Computed values

Compound	Symmetry	System	observed	Method	Remark	Workfunction [eV]
Ir2Pd2GeSi	P3m1	(11-20) surface, 8.2 Å film	-	PBE	-	4.8
orthorhombic Hf<sub>2</sub>TiC<sub>3</sub>	Cmmm	(010) surface plane, 20.3 Å film	-	r2SCAN	-	4.3
orthorhombic HfNb<sub>2</sub>CN<sub>2</sub>	Imm2	(010) surface plane, 6.6 Å film	-	PBEsol	-	2.9
trigonal Te	-	(0001) surface plane, 11.9 Å film	Te (P3121): work function = 4.95 eV	PBE	-	5.4
tetragonal Ta<sub>3</sub>NbC<sub>4</sub>	P4/mmm	(110) surface plane, 11.2 Å film	-	PBE	-	3.6
trigonal ZrSeTe	P3m1	freestanding sheet, 3 layers	-	optB86b-vdW	doubtful	5.0
δ-AuSn	P63/mmc	(10-10) surface, 18.8 Å film	-	PBE	-	4.2
C40 NbGe<sub>2</sub>	-	(0001) surface plane, 4.5 Å film	-	PBE	-	4.3
full-Heusler TiCo<sub>2</sub>Sn	-	(110) surface plane, 4.2 Å film	-	LDA	-	4.3
orthorhombic AuCuSb	Pmm2	(010) surface plane, 10.5 Å film	-	r2SCAN	-	4.6
orthorhombic VGeSn	Fdd2	(010) surface plane, 6.7 Å film	-	PBEsol	doubtful	4.3
InSn	P4/mmm	(110) surface, 11.7 Å film	-	PBE	-	4.0
tetragonal HfTaC<sub>2</sub>	P4/mmm	(110) surface plane, 9.0 Å film	-	LDA	-	3.7
WMoO6	Amm2	sheet, 2 layers	-	rev-vdW-DF2	doubtful	8.1
AlCu	-	(110)-cut slab, about 14 Å thick	-	PBEsol	-	4.5
Heusler Ni<sub>2</sub>MnSn	Fm-3m	(110) surface plane, 6.3 Å film	-	PBE	-	4.2
Hf4N3	I4/mmm	(100) surface, 4.5 Å film	-	r2SCAN	-	2.6
delta′-NbN	-	(10-10) surface plane, 10.3 Å film	NbN (phase not stated): work function = 3.92 eV	PBE	-	3.7
MnP-type NiSi	Pnma	(100) surface plane, 10.3 Å film	NiSi (Pnma): work function = 4.82 eV	LDA	-	5.0
WSSe	-	Bi<sub>S</sub> in a sheet, 1 in 12	-	PBE	doubtful	5.2
orthorhombic HfNiSi<sub>2</sub>	Pmn2<sub>1</sub>	(100) surface plane, 7.7 Å film	-	PBE	-	4.1
cubic TiC	-	(001) surface plane, 6.4 Å film	work function = 3.8 eV ((001) face, experiment quoted from Oshima et al.)	vdW-DF-C09	doubtful	4.4
LaIr2Si2	P4/nmm	(100) surface, 8.4 Å film	-	PBEsol	-	4.1
WGeSi	I4mm	(110) surface, 4.6 Å film	-	PBEsol	-	4.6
cubic Li<sub>2</sub>PdGa	F-43m	(110) surface plane, 8.5 Å film	-	PBEsol	-	3.9
FePS3	-	neutral Fe vacancy in a sheet, 30-atom cell	-	PBEsol	-	5.2
HfSeTe	-	freestanding sheet	-	PBEsol	-	4.8
cubic AuSb<sub>2</sub>	Pa-3	(001) surface plane, 6.7 Å film	-	PBE+D4	-	4.5
BiSb<sub>3</sub>Se<sub>6</sub>	-	Sn<sub>Sb</sub> (site 1 of 3) in a sheet, 1 in 6	-	TPSS	-	5.2
InBiPBr	-	S<sub>Br</sub> in a sheet, under +2% of biaxial strain in its plane, 25% S	-	PBE	doubtful	5.4
Nb5Te4	I4/m	(001) surface, 7.3 Å film	-	PBE	-	4.0
trigonal Pb<sub>3</sub>Si<sub>2</sub>C<sub>3</sub>	P3m1	freestanding sheet, 2 layers	-	rev-vdW-DF2	doubtful	4.1